crystal	space group	case	method	average volume per atom [Å3/atom]	expt.
wurtzite LiF	-	-1% biaxial strain in the (11-20) plane	CHGNet 0.3.0 (machine-learned potential)	10.5	unstrained LiF (Fm-3m): volume 8.17 Å³/atom (diffraction)
NiAs-type PtSn	P63/mmc	-	DFT-r2SCAN	20.3	volume 19.78 Å³/atom (diffraction)